Q: What does WC give for Li3VO4 (lithium orthovanadate) (I-43m)?
A: The calculated lowest direct band-gap energy E_dir is 2.652 eV.
As measured, Li3VO4 (Pmn21) has an optical gap of 3.87 eV (single crystal, UV-visible transmission edge).

Task: estimate the LAK result for HfS (P63/mmc).
Answer: D(E) averaged from about 0.2 eV below to about 0.2 eV above EF 0.279 states/eV per atom and average Fermi velocity 5.489 10⁵ m/s

Q: What does HSE06 give for Na2TeCl4Br2 (I4/mmm)?
A: The calculated lowest direct band-gap energy E_dir is 3.225 eV.

Task: estimate the PET-OMat-S (machine-learned potential) result for CsRb2Au3Sb2 (R-3m) (remark: without LO-TO splitting).
Answer: ω_max(Γ) 179 1/cm

Task: estimate the r2SCAN result for MnPd2Co3 (C2/m).
Answer: mean Pd-site bond distance (CN = 12) 2.652 Å

Task: estimate the PBEsol result for NaAgMnH6 (F-43m) (remark: without LO-TO splitting).
Answer: ω_max(Γ) 1714 1/cm

Task: estimate the HISS result for urea (CH4N2O) (P-421m) (at 6 GPa).
Answer: effective mass of electrons 0.78 m_0

Q: What does r2SCAN+D3(BJ)-ATM give for IrSnS4 (P2/m)?
A: The calculated energy gap is 0.00 eV.

Q: What does PBEsol give for AlN (Fm-3m) (-1% uniaxial strain along [110])?
A: The effective mass of electrons is 0.39 m_0.

Q: What does SevenNet-l3i5 (machine-learned potential) give for LaY2Co4Pb2 (C2/m) (remark: without LO-TO splitting)?
A: The ω_max(Γ) is 299 1/cm.

Q: What does HSE06 give for ζ-niobium(V) oxide?
A: The calculated energy gap is 4.06 eV.
Experiment gives Nb2O5 (amorphous) a band gap of 3.4 eV.

Task: estimate the vdW-DF2 result for PtCuGaIn (F-43m).
Answer: calculated energy gap 0.00 eV

Q: What does LDA give for Ba2Au2STeF2 (P4mm)?
A: The calculated lowest direct band-gap energy E_dir is 0.540 eV.

Task: estimate the PBEsol result for Li3In2 (R-3m).
Answer: calculated energy gap 0.00 eV

Q: What does BLYP give for Ca3Hf2S7 (I4/mmm) (remark: doubtful: the gap is so narrow that the bands may be inverted)?
A: The effective mass of electrons is 0.25 m_0.

Q: What does r2SCAN give for Cu2Ni3Sn2 (C2/m) (at 9 GPa)?
A: The lattice parameter a is 11.03 Å, the lattice parameter b is 3.955 Å, the c lattice constant is 4.800 Å, the D_calc is 8.758 g/cm³, the average nearest-neighbor distance ⟨dNN⟩ is 2.396 Å and the shortest Cu–neighbor distance in the first coordination shell is 2.355 Å.